Computed values

According to PBEsol, the Y-Pt-Ga compound YPt2Ga in P63/mmc (remark: without LO-TO splitting) has an ω_max(Γ) of 196 1/cm.
At the HSE06 level, the (100) surface of Ti2Al5 in C2/m (17.0 Å film) (remark: doubtful: it includes the strain energy of another functional's geometry) shows a γ_surf of 2.0 J m-2.
According to HSE06, Mg2Zn3S5 in Imm2 has a computed direct gap E_g,dir of 3.636 eV.
At the PBEsol level, a (001)-oriented surface of Cr2ZrS4 (chromium zirconium sulfide) in C2/m (16.2 Å thick layer) shows a γ_surf of 0.4 J m-2.
At the SevenNet-l3i5+D3(BJ) (machine-learned potential) level, BrOYb in P4/nmm shows a heat of formation of -2.2 eV per atom.
According to r2SCAN, a (010)-oriented surface of Zr3NbN3 (zirconium niobium nitride) in Cmcm (9.0 Å thick layer) has a work function φ of 2.5 eV.
According to HSE06, a (101) surface slab of Y-Rh-Sn compound Y3Rh2Sn (thickness ≈ 10 Å, indices referred to the ordered cell, Ir substituted for the outermost Rh) has a work function φ of 3.2 eV.
At the PBEsol level, Ge2Pd6S in P-62m shows a heat of formation of -0.4 eV per atom.
At the r2SCAN+D3(BJ) level, neutral O at an interstitial site in Au in R-3m (27 atoms per supercell) shows a maximum host-atom displacement of 0.441 Å.
According to WC, the (110) surface of ZnO in I4/m (17.4 Å film) has an electron affinity χ of 4.5 eV. In experiments on ZnO (wurtzite, P63mc), the electron affinity is 4.35 eV.
According to r2SCAN, a (100)-oriented surface of SnGe2 (tin germanide) in Imma (film thickness: 8.4 Å, termination: H) has an E_vac − E_VBM of 4.5 eV.
At the r2SCAN level, the (101) surface of Pt3Ga in I4/mcm (9.0 Å film) shows a mean nearest-neighbour (NN) spacing of 2.560 Å, an extent of the slab's atomic coordinates along the surface normal of 7.018 Å and a closest atom–atom distance of 2.503 Å.
According to PBEsol, a (11-20) surface slab of VGaO2 (vanadium gallium oxide) (thickness ≈ 8 Å, indices referred to the ordered cell, In substituted for the outermost Ga) has a work function φ of 3.8 eV.
At the HSE06 level, substitutional Nb on the Ti site (13-fold site) in Ti9In3O2 (titanium indium oxide) in P-3m1 (on 1 of 18 sublattice sites) shows a ΔE_sub of 0.0 eV.
At the PBEsol level, Nb4N5 in I4/m shows a cell volume per atom of 11 Å3/atom. In experiments on Nb4N5 (I4/m), the volume is 11.28 Å³/atom (diffraction).
At the HSE06 level, a neutral Cd interstitial in Cd6S5Se in Pmmm (24-atom cell, from the pure elements) (remark: doubtful: it includes the strain energy of another functional's geometry) shows an E_f of 2.8 eV.
At the r2SCAN level, a neutral missing P atom (6-fold site) in ZrRu6P4 (zirconium ruthenium phosphide) in P-6m2 (33 atoms per supercell) shows an avg. 1NN radial relaxation around the defect (+ outward, − inward) of -0.043 Å and a maximum host-atom displacement of 0.179 Å.
At the PBEsol level, ZrTiO4 (zirconium titanium oxide) in P2/c shows a heat of formation of -3.4 eV per atom. In experiments on ZrTiO4 (alloy, Pbcn), the formation enthalpy is -2024 kJ/mol (298 K, oxide-melt solution calorimetry).
According to LDA, a (110)-oriented surface of Ti-In-Ga compound Ti4InGa in C2/m (11.4 Å thick layer) has a DOS within ~0.2 eV of E_F of 1.195 states/eV per atom.
At the mTASK level, Cs2InBiI6 in R3 shows an electron effective mass m* of 0.16 m₀.
At the LDA level, substitutional Cd on the Ga site (site 4 of 5) in As5Ga5InP in Pm (on 1 of 10 sublattice sites) (remark: doubtful: it includes the strain energy of another functional's geometry) shows a ΔE_sub of 1.1 eV.
According to r2SCAN, substitutional S on the O site (2-fold site) in IrCu2O5 (iridium copper oxide) in C2/c (on 1 of 30 sublattice sites) has a lattice parameter along the a axis of 9.664 Å, a cell length b of 5.372 Å, a lattice parameter c of 7.116 Å, an average bond length at the dopant site (2 nearest neighbors) of 2.191 Å and a ΔV/V (per-atom volumes) of 2.222 %.
According to r2SCAN+SOC, a neutral Hg vacancy in LaPdHg in P31m (27-atom cell) has a DOS within ~0.4 eV of E_F of 0.671 states/eV per atom.
At the r2SCAN+rVV10 level, CaGe3 in I4/mmm shows a computed energy band gap of 0.0 eV. In experiments on it, the band gap is 0 eV (a metal, no gap).
According to v2-sregTM, AlB2-type B2Mo has a DOS within ~0.4 eV of E_F of 0.493 states/eV per atom.
At the PBEsol level, a (100)-oriented surface of NaAg2Cl3 (sodium silver chloride) in I4/mmm (9.7 Å thick layer) shows an electron affinity χ of 3.7 eV.
According to HSE06, substitutional F on the N site in δ′-NTi2 (on 1 of 10 sublattice sites) has a DOS within ~0.4 eV of E_F of 0.357 states/eV per atom.
According to PBEsol, Zr6Sn2Ge (zirconium tin germanide) in P-62m has a DOS within ~0.4 eV of E_F of 0.658 states/eV per atom.
According to r2SCAN, the (10-10) surface of Zr3CoAl3Sn2 in P-62m (6.0 Å film) has a γ_surf of 1.1 J m-2.
At the PBEsol level, CS4Sc8 in R-3m shows a bulk elastic modulus of 89 GPa.
At the TASK level, a 2D form of CdISb in P21/m (1-layer) shows a computed direct gap E_g,dir of 0.947 eV.
At the HISS level, Mo substituting for Zr (8-fold site) in Zr5Pt3 in P63/mcm (1 in 20) shows a DOS within ~0.4 eV of E_F of 0.525 states/eV per atom.